Computed values

Ga5AlN6 (space group Pm), neutral missing Ga atom (site 1 of 5), supercell size: 24 atoms | r²SCAN | calculated largest Eg near the Fermi energy 0.684 eV | calculated E_LUMO − E_HOMO 0.324 eV
Cu2HgSnTe4 (space group I-42m) | HSE | calculated largest Eg near the Fermi energy 0.346 eV | calculated E_LUMO − E_HOMO 0.346 eV
Pb3CdS2Se2 (space group R3m), Cl at the S position (next to 3 Cd and 3 Pb), 1 out of 8 | mBEEF | calculated largest Eg near the Fermi energy 0.944 eV | calculated E_LUMO − E_HOMO 0.000 eV
CdGaNO (space group Pca21) | PBEsol+D3(BJ) | calculated largest Eg near the Fermi energy 0.533 eV | calculated E_LUMO − E_HOMO 0.533 eV
KHClI (space group Pm), Rb at the K position, 1 out of 8 | HSE | calculated largest Eg near the Fermi energy 4.875 eV | calculated E_LUMO − E_HOMO 4.875 eV
Rb5H3Cl2 (space group C2/m), neutral missing H atom (6-fold site), supercell size: 30 atoms | DFT-LDA | calculated largest Eg near the Fermi energy 2.039 eV | calculated E_LUMO − E_HOMO 0.392 eV
ordered In0.75Al0.25N (space group Pm) | MS-B86bl | calculated largest Eg near the Fermi energy 0.433 eV | calculated E_LUMO − E_HOMO 0.433 eV
RbAg3Te2 (space group P-1), Mn at the Ag position (next to 7 Ag and 3 Te), 1 out of 18 | HSE (remark: doubtful: the moment doesn't fit the electron count, so bands are partly filled on this k-mesh) | calculated largest Eg near the Fermi energy 0.493 eV | calculated E_LUMO − E_HOMO 0.000 eV | total magnetization of the cell 4.25 μB | maximum spin magnetic moment on a single atom 4.403 μB
ordered In0.5Ga0.5Se0.125Te0.875 (space group Pm), Si at the Ga position (site 2 of 4), 1 out of 8 | HSE06+D3(BJ) | calculated largest Eg near the Fermi energy 0.334 eV | calculated E_LUMO − E_HOMO 0.000 eV
Pb2CdSeTe2 (space group P-3m1), Sb at the Te position, 1 out of 8 | r2SCAN-L | calculated largest Eg near the Fermi energy 0.379 eV | calculated E_LUMO − E_HOMO 0.000 eV
SrHfO3 (space group R-3c) | HSE | calculated largest Eg near the Fermi energy 5.777 eV | calculated E_LUMO − E_HOMO 5.777 eV [lab value: SrHfO3 (cubic perovskite, Pm-3m): band gap 6.1 eV]
Nb4AsP3 (space group Pc) | HSE | calculated largest Eg near the Fermi energy 0.289 eV
TlInBr3 (space group R3), Ga at the Tl position (site 1 of 2), 1 out of 6 | WC | calculated largest Eg near the Fermi energy 1.586 eV | calculated E_LUMO − E_HOMO 1.586 eV
Y2TaNbO8 (space group Cm), V substituting for Ta, 1 in 4 | HSE | calculated largest Eg near the Fermi energy 4.441 eV | calculated E_LUMO − E_HOMO 4.441 eV
Ga3NP2 (space group Imm2) | DD-r2SCANH | calculated largest Eg near the Fermi energy 1.286 eV | calculated E_LUMO − E_HOMO 1.286 eV
orthorhombic ZnSiN2, Ag at the Zn position, 1 out of 8 | DSH | calculated largest Eg near the Fermi energy 2.732 eV | total magnetization of the cell 1 μB | maximum spin magnetic moment on a single atom 0.305 μB
Na2MgZrSe4 (space group P2/m), neutral missing Mg atom, supercell size: 32 atoms | BEEF-vdW | calculated largest Eg near the Fermi energy 0.817 eV | calculated E_LUMO − E_HOMO 0.000 eV
orthorhombic perovskite CsPbCl3, neutral Kr interstitial, supercell size: 40 atoms | HSE | calculated largest Eg near the Fermi energy 3.339 eV | calculated E_LUMO − E_HOMO 3.339 eV
In3PAs2 (space group P21) | HSE | calculated largest Eg near the Fermi energy 0.756 eV | calculated E_LUMO − E_HOMO 0.756 eV [lab value: In3PAs2 (alloy, F-43m): band gap 0.7 eV (0 K, transmission edge and photoluminescence)]
SrSi2-type BaSi2 | MS0 | calculated largest Eg near the Fermi energy 0.457 eV | calculated E_LUMO − E_HOMO 0.457 eV [lab value: BaSi2 (phase not stated): band gap 1.3 eV (indirect, approximate)]
Cs2TeCl4I2 (space group I4/m) | HSE | calculated largest Eg near the Fermi energy 2.370 eV | calculated E_LUMO − E_HOMO 2.370 eV
CsLi2H3O3 (space group P21/m), S at the O position (site 2 of 3), 1 out of 12 | DD-r2SCANH | calculated largest Eg near the Fermi energy 6.412 eV | calculated E_LUMO − E_HOMO 6.412 eV
ilmenite-type ZnSiO3 (space group R-3), Se substituting for Si, 1 in 14 | HSEsol | calculated largest Eg near the Fermi energy 4.254 eV | calculated E_LUMO − E_HOMO 4.254 eV
two-layer pseudowollastonite (CaSiO3), Sb at the Ca position (site 2 of 2), 1 out of 6 | DD-r2SCANH (remark: doubtful) | calculated largest Eg near the Fermi energy 3.846 eV
CsNaPbF6 (space group P312), In substituting for Pb, 25% In | HSE (remark: doubtful) | calculated largest Eg near the Fermi energy 3.007 eV
Cu2ZnSiS4 (space group Pmn21), Sn substituting for Zn, 1 in 4 | HSE | calculated largest Eg near the Fermi energy 2.435 eV | calculated E_LUMO − E_HOMO 2.435 eV [lab value: undoped Cu2ZnSiS4 (wurtz-stannite, Pmn21): band gap 2.97 eV (300 K, indirect)]
FrMnCl3 (space group P63/mmc) | HSE | calculated largest Eg near the Fermi energy 4.269 eV | calculated E_LUMO − E_HOMO 4.269 eV | maximum spin magnetic moment on a single atom 4.562 μB
GeSe2 (space group C2/m), Cl at the Se position, 1 out of 24 | HSE06+D3(BJ) (remark: doubtful: a missing or small moment may come from starting with too little spin, or none) | calculated largest Eg near the Fermi energy 1.393 eV | calculated E_LUMO − E_HOMO 0.000 eV [lab value: undoped GeSe2 (amorphous): optical gap 2.24 eV (298 K, approximate)]
Ag3P11 (space group Cm) | LC-ωPBE | calculated largest Eg near the Fermi energy 5.833 eV | calculated E_LUMO − E_HOMO 5.833 eV
rhombohedral BiFeO3, Mn at the Fe position, 1 out of 6 | B3LYP | calculated largest Eg near the Fermi energy 2.599 eV | calculated E_LUMO − E_HOMO 2.599 eV | total magnetization of the cell 1 μB | maximum spin magnetic moment on a single atom 4.050 μB
fergusonite GdTaO4 (space group C2/c), Cl at the O position (4-fold site), 1 out of 16 | HISS | calculated largest Eg near the Fermi energy 3.968 eV | calculated E_LUMO − E_HOMO 2.384 eV | total magnetization of the cell 27 μB | maximum spin magnetic moment on a single atom 6.934 μB
Cs2Ag2HfSe4 (space group C222), neutral missing Cs atom, supercell size: 36 atoms | GGA-PBEsol | calculated largest Eg near the Fermi energy 1.879 eV | calculated E_LUMO − E_HOMO 0.000 eV